Computed values

Formula; Symmetry; Case; Theory; Remark; Result; experiment
barium aluminum niobate; P4/mmm; -; GGA-PBEsol; -; "calculated largest energy gap near the Fermi level 0.241 eV; calculated highest occupied to lowest unoccupied eigenvalue gap 0.241 eV"; -
Al3PAs2; P3m1; neutral P-site vacancy, under +1.2% of biaxial strain in the (0001) plane ({111} on the underlying cubic axes), 24-atom cell; DFT-LDA; doubtful: the moment doesn't fit the electron count, so bands are partly filled on this k-mesh; "calculated largest energy gap near the Fermi level 0.268 eV; calculated highest occupied to lowest unoccupied eigenvalue gap 0.000 eV"; -
gallium monosulfide; R-3m; neutral native S interstitial, under +2.4% of biaxial strain in the (0001) plane, 52-atom cell; HSE03; -; "calculated largest energy gap near the Fermi level 1.635 eV; calculated highest occupied to lowest unoccupied eigenvalue gap 1.635 eV"; GaS (3-layer polytype, R-3m): band gap = 2.55 eV (film, room-temperature photoluminescence)
WMoS2Se2; Pm; neutral Mo-on-W antisite (next to 4 S and 2 Se), 24-atom cell; PBE+D3(BJ); -; "calculated largest energy gap near the Fermi level 0.759 eV; calculated highest occupied to lowest unoccupied eigenvalue gap 0.759 eV"; WMoS2Se2 (alloy, P63/mmc): optical gap = 1.74 eV (nanostructure, UV-Vis absorbance)
MoSSe; Cm; -; rev-vdW-DF2; -; "calculated largest energy gap near the Fermi level 0.679 eV; calculated highest occupied to lowest unoccupied eigenvalue gap 0.679 eV"; MoSSe (P3m1): band gap = 1.96 eV (film, 1 layer, 13 K, scanning tunnelling spectroscopy)
Cd5S2SeTe2; Cm; Cl substituting for S (site 2 of 2), 1 in 6; HSE; -; "calculated largest energy gap near the Fermi level 0.733 eV; calculated highest occupied to lowest unoccupied eigenvalue gap 0.000 eV"; -
Ge2SeTe; Cm; neutral Se on the Te site (site 1 of 3), 36-atom cell; HSE06@PBE; doubtful: the step to a band edge, which was taken from another method's bands, may not hold here; "calculated largest energy gap near the Fermi level 0.736 eV; calculated highest occupied to lowest unoccupied eigenvalue gap 0.736 eV"; -
thallium arsenic selenide; R3m; -; B3LYP; -; "calculated largest energy gap near the Fermi level 1.965 eV; calculated highest occupied to lowest unoccupied eigenvalue gap 1.965 eV"; band gap = 1.3 eV
Zn3MgS3Te; P3m1; neutral Te-site vacancy, 32-atom cell; HSE06+D3(BJ); -; "calculated largest energy gap near the Fermi level 1.523 eV; calculated highest occupied to lowest unoccupied eigenvalue gap 1.523 eV"; -
B6P; R-3m; neutral O interstitial, 28-atom cell; HSE06@PBE; -; "calculated largest energy gap near the Fermi level 3.156 eV; calculated highest occupied to lowest unoccupied eigenvalue gap 3.156 eV"; undoped B6P (rhombohedral, R-3m): band gap = 3.4 eV (298 K, indirect)
alpha-aluminium trifluoride; -; Si dopant on an Al site, 1 in 8; r²SCAN; -; "calculated largest energy gap near the Fermi level 6.393 eV; calculated highest occupied to lowest unoccupied eigenvalue gap 0.882 eV"; undoped AlF3 (R-3c): band gap = 11.0 eV (approximate value)
BiSb3Se4Te2; -; neutral Sb-site vacancy (site 3 of 3) in a sheet, 20-atom cell; GGA-PBEsol; -; "calculated largest energy gap near the Fermi level 0.609 eV; calculated highest occupied to lowest unoccupied eigenvalue gap 0.000 eV"; -
Al3Ga2InN6; P3m1; neutral Al-site vacancy (site 3 of 3), 36-atom cell; GGA-PBEsol; doubtful: the moment doesn't fit the electron count, so bands are partly filled on this k-mesh; "calculated largest energy gap near the Fermi level 1.005 eV; calculated highest occupied to lowest unoccupied eigenvalue gap 0.000 eV"; -
ZnMgY4S8; F-43m; -; PBE0; -; "calculated largest energy gap near the Fermi level 2.872 eV; calculated highest occupied to lowest unoccupied eigenvalue gap 2.872 eV"; -
monoclinic yttrium orthoniobate; -; neutral O-site vacancy (3-fold site), 24-atom cell; r²SCAN+rVV10; -; "calculated largest energy gap near the Fermi level 2.914 eV; calculated highest occupied to lowest unoccupied eigenvalue gap 1.084 eV"; YNbO4 (C2/c): optical gap = 4.4 eV (at an unstated temperature, from Tauc plots of transmittance, on a single crystal)
NaKH2; P4/mmm; Sr dopant on a K site, 25% Sr; revPBE; -; "calculated largest energy gap near the Fermi level 2.271 eV; calculated highest occupied to lowest unoccupied eigenvalue gap 0.000 eV"; -
Ga3Al2As5; Cm; -; r²SCAN; -; "calculated largest energy gap near the Fermi level 1.062 eV; calculated highest occupied to lowest unoccupied eigenvalue gap 1.062 eV"; Al0.40Ga0.60As (alloy, F-43m): band gap = 1.92 eV (film, 296 K, band-edge photoluminescence peak energy, composition by AES)
AlInPAs; R3m; neutral native As interstitial, under -1.5% of biaxial strain in the (0001) plane (on the ordered crystal's own axes), 28-atom cell; vdW-DF-cx; doubtful: the moment doesn't fit the electron count, so bands are partly filled on this k-mesh; "calculated largest energy gap near the Fermi level 0.686 eV; calculated highest occupied to lowest unoccupied eigenvalue gap 0.000 eV"; -
ferroelectric lithium metatantalate; R3c; -; r²SCAN; -; "calculated largest energy gap near the Fermi level 4.297 eV; calculated highest occupied to lowest unoccupied eigenvalue gap 4.297 eV"; band gap = 4.53 eV (powder, diffuse reflectance)
α-anhydrous cadmium sulfate; -; -; DFT-LDA; -; "calculated largest energy gap near the Fermi level 2.698 eV; calculated highest occupied to lowest unoccupied eigenvalue gap 2.698 eV"; -
wurtzite CdS; P63mc; -; HSE06@PBE; -; "calculated largest energy gap near the Fermi level 2.206 eV; calculated highest occupied to lowest unoccupied eigenvalue gap 2.206 eV"; band gap = 2.42 eV
Cr2Rb3Cl9; P6_3/mmc; neutral Rb-site vacancy (12-fold site), 28-atom cell; GGA-PBEsol; -; "calculated largest energy gap near the Fermi level 1.518 eV; calculated highest occupied to lowest unoccupied eigenvalue gap 0.000 eV"; -
lithium aluminium oxide; P4_12_12; Co dopant on an Al site, 1 in 8; HSE; doubtful; calculated largest energy gap near the Fermi level 3.602 eV; -
double perovskite cesium sodium yttrium fluoride; -; -; GGA-PBE; -; "calculated largest energy gap near the Fermi level 6.886 eV; calculated highest occupied to lowest unoccupied eigenvalue gap 6.886 eV"; -
Mg5Zn2O7; R-3m; -; GGA-PBEsol; -; "calculated largest energy gap near the Fermi level 3.009 eV; calculated highest occupied to lowest unoccupied eigenvalue gap 3.009 eV"; -
AlInN2; Cm; neutral Al-site vacancy (site 2 of 3), 36-atom cell; GGA-PBEsol; -; "calculated largest energy gap near the Fermi level 0.639 eV; calculated highest occupied to lowest unoccupied eigenvalue gap 0.032 eV"; Al0.5In0.5N (alloy, wurtzite, P63mc): optical gap = 2.56 eV (film, sputtered on sapphire, degenerate n-type 10^20-10^21 cm-3, Burstein-Moss shifted)
ZrHfGe2O8; C2; neutral Hf on the Ge site (site 1 of 2), 24-atom cell; HSE06@PBE; -; "calculated largest energy gap near the Fermi level 6.246 eV; calculated highest occupied to lowest unoccupied eigenvalue gap 6.246 eV"; -
Pb4SSeTe2; Pmm2; neutral S on the Se site, 32-atom cell; HSE06@PBE; -; "calculated largest energy gap near the Fermi level 0.734 eV; calculated highest occupied to lowest unoccupied eigenvalue gap 0.734 eV"; -
MgHgSeTe; R3m; neutral F interstitial, 28-atom cell; PBEsol+D3; -; "calculated largest energy gap near the Fermi level 0.604 eV; calculated highest occupied to lowest unoccupied eigenvalue gap 0.000 eV"; -
zinc-blende indium monophosphide; F-43m; Ga dopant on an In site, 1 in 16; DFT-LDA; -; "calculated largest energy gap near the Fermi level 0.636 eV; calculated highest occupied to lowest unoccupied eigenvalue gap 0.636 eV"; undoped InP (F-43m): band gap = 1.34 eV (298 K)
Ga3Al3As2Sb4; P1; Sn substituting for Sb (site 2 of 4), 1 in 8; r²SCAN; -; "calculated largest energy gap near the Fermi level 0.319 eV; calculated highest occupied to lowest unoccupied eigenvalue gap 0.000 eV"; -
CrNaSe2; R-3m; -; PBE0; -; "calculated largest energy gap near the Fermi level 2.177 eV; calculated highest occupied to lowest unoccupied eigenvalue gap 2.177 eV; highest spin moment of any atom 3.137 μB"; ordered moment = 2.36 μB (for Cr, powder neutron diffraction)